DFT results

Calculations on trigonal Cs<sub>2</sub>FeCoF<sub>6</sub> (P-3m1, no. 164) with PBE+U yield a highest spin moment of any atom of 3.800 μ_B. With r2SCAN, we obtain for monoclinic Hf<sub>4</sub>Zr<sub>2</sub>CP<sub>5</sub> (Cm, no. 8) a theoretical E<sub>gap</sub> of 0.00 eV. With LDA, we obtain for tetragonal Fe<sub>2</sub>Co<sub>2</sub>Pd (I4mm, no. 107) (+2.25% isotropic strain within the (100) plane) a mean atomic volume of 11.6 Å^3/atom. With LDA, we obtain for orthorhombic ordered W<sub>0.75</sub>Mo<sub>0.25</sub>Se<sub>1.5</sub>Te<sub>0.5</sub> (Pmm2, no. 25) an electron effective mass of 0.60 m_e. Calculations on La2Zr2O7 (Fd-3m) (+1.5% uniaxial strain along [001]) with PBE yield a theoretical E<sub>gap</sub> of 3.96 eV. Calculations on h-tungsten(VI) oxide (P6/mmm, no. 191) (uniaxially strained by +1% along [11-20], zero transverse strain) with PBE yield a mean NN distance of 1.922 Å, a smallest first-neighbour distance of tungsten of 1.917 Å and a maximum distance from W to its first-shell neighbors of 1.935 Å. Calculations on orthorhombic BaSnZr<sub>2</sub>O<sub>6</sub> (Cmcm, no. 63) with MACE-MPA-0 (machine-learned potential) yield a mean atomic volume of 15.4 Å^3/atom. With GW (G0W0@PBE), we obtain for trigonal YAlN<sub>2</sub> (P3m1, no. 156) a theoretical E<sub>gap</sub> of 2.71 eV. With r2SCAN, we obtain for rhombohedral NiPd (R-3m, no. 166) a total magnetic moment per atom of 0.55 μ_B/atom. Calculations on monoclinic TiSi<sub>3</sub>O<sub>8</sub> (C2, no. 5) with SevenNet-l3i5 (machine-learned potential) yield a formation energy from the elements of -2.84 eV/atom. Calculations on Zr3BC2 (I4/mmm) (at 16 GPa) with PBE yield a mean atomic volume of 12.6 Å^3/atom. With r2SCAN, we obtain for monoclinic HfTa<sub>2</sub>W<sub>4</sub>N<sub>7</sub> (C2/m, no. 12) a density of states within about 0.4 eV of the Fermi energy of 0.249 states/eV per atom. With r2SCAN, we obtain for cubic HfFe<sub>2</sub>C (Fm-3m, no. 225) (remark: doubtful) a density of states within about 0.2 eV of the Fermi energy of 0.045 states/eV per atom. With LDA, we obtain for rhombohedral W<sub>3</sub>Mn (R-3m, no. 166) a formation energy from the elements of 0.13 eV/atom. With PET-OMAD-S (machine-learned potential), we obtain for hexagonal titanium orthosilicate (TiSiO<sub>4</sub>) (P-6m2, no. 187) ([1-100] axis strained uniaxially by +2%) (remark: without LO-TO splitting) an ω<sub>max</sub>(Γ) of 1182 cm^-1. Calculations on cubic LiRuIn<sub>2</sub> (Fm-3m, no. 225) ((110) biaxial strain, ε<sub>∥</sub> = +4.5%, ε<sub>⊥</sub> = 0) with PBEsol yield a density of states within about 0.2 eV of the Fermi energy of 0.540 states/eV per atom, an average Fermi velocity of 5.985 10⁵ m/s, an E<sub>strain</sub> of 46.89 meV atom⁻¹ and a direction-averaged in-plane stress σ<sub>ip</sub> (positive for tension) of 8.929 GPa. With PET-OMat-S (machine-learned potential), we obtain for cubic iron palladium (FePd) (Pm-3m, no. 221) (remark: not the ground state) a mean atomic volume of 14.1 Å^3/atom. Calculations on monoclinic ordered Sc<sub>0.25</sub>Ga<sub>0.25</sub>Al<sub>0.5</sub>N (Pm, no. 6) with r2SCAN yield a lowest optical phonon frequency at Γ (imaginary shown as negative) of 152.9 cm^-1, a ⟨ε<sub>∞</sub>⟩ of 5.112 and a zero-frequency electronic refractive index (directional average) of 2.261. With PBEsol, we obtain for TiCo (Pm-3m) (-3% biaxial strain in the (001) plane) (remark: not the ground state) a mean atomic volume of 12.4 Å^3/atom. Calculations on tetragonal Cd<sub>2</sub>FeGe<sub>2</sub>O<sub>7</sub> (P-42<sub>1</sub>m, no. 113) with PBE+U yield a highest spin moment of any atom of 3.720 μ_B. With MACE-MPA-0 (machine-learned potential), we obtain for tetragonal Fe<sub>2</sub>PtPd (P4/mmm, no. 123) a lowest optical phonon frequency at Γ (imaginary shown as negative) of 103.5 cm^-1. With LAK, we obtain for a 2D form of Sc<sub>4</sub>O<sub>3</sub>Se<sub>3</sub> an EA of 4.57 eV. With r2SCAN, we obtain for tetragonal LiBiZr<sub>2</sub>O<sub>6</sub> (P4/mmm, no. 123) an electron effective mass of 0.47 m_e. With r2SCAN+rVV10, we obtain for Pb2HfTiO6 (P4mm) a hole eff. mass (directional harmonic avg.) of 0.536 m_e. With PBE, we obtain for tetragonal titanium dioxide (TiO<sub>2</sub>) (P4<sub>2</sub>/mnm, no. 136) (with the lattice vectors of GeO<sub>2</sub>) a theoretical E<sub>gap</sub> of 1.92 eV. Experimentally, unstrained TiO2 (rutile, P42/mnm) has a band gap of 3.0 eV (bulk). With PBE, we obtain for orthorhombic TaSbSe<sub>5</sub> (Cmmm, no. 65) (20 GPa) a mean atomic volume of 24.7 Å^3/atom. With r2SCAN, we obtain for tetragonal lithium nickel oxide (LiNiO<sub>2</sub>) (P4/mmm, no. 123) (+1.5% isotropic strain within the (110) plane) a density of states within about 0.2 eV of the Fermi energy of 0.368 states/eV per atom, an average Fermi velocity of 3.805 10⁵ m/s, a spin polarization P close to the Fermi level of -11.80 % and a highest spin moment of any atom of 1.339 μ_B. With PBE, we obtain for chalcopyrite magnesium silicon phosphide (I-42d, no. 122) (+1.5% isotropic strain within the (001) plane) a unit cell dimension a of 5.833 Å, a unit-cell edge length c of 10.01 Å, a density ρ of 2.229 g cm⁻³, a mean NN distance of 2.345 Å, a smallest first-neighbour distance of silicon of 2.268 Å and a maximum distance from Si to its first-shell neighbors of 2.268 Å. Experiment gives unstrained MgSiP2 (chalcopyrite, I-42d) a = 5.718 Å (298 K) and a density of 2.29 g/cm³ (from lattice constants). Calculations on tetragonal Nb<sub>5</sub>Ge<sub>3</sub> ((110) biaxial strain, ε<sub>∥</sub> = -4.5%, ε<sub>⊥</sub> = 0) with PBE yield a mean NN distance of 2.560 Å, a smallest first-neighbour distance of germanium of 2.472 Å and a maximum distance from Ge to its first-shell neighbors of 2.879 Å. Calculations on trigonal Ti<sub>3</sub>Nb<sub>3</sub>Al<sub>2</sub>C<sub>4</sub> (P-3m1, no. 164) (+1% isotropic strain within the (0001) plane) with PBE yield a theoretical E<sub>gap</sub> of 0.00 eV. Calculations on trigonal CdZn<sub>5</sub>S<sub>5</sub>Se (P3m1, no. 156) (+1.6% isotropic strain within the (10-10) plane) with PBE yield a mean atomic volume of 22.1 Å^3/atom. With PET-OMAD-S (machine-learned potential), we obtain for rhombohedral aluminum carbide ([0001] axis strained uniaxially by -1%) a mean atomic volume of 11.4 Å^3/atom. As measured, unstrained Al4C3 (R-3m) has a volume of 11.42 Å³/atom (diffraction).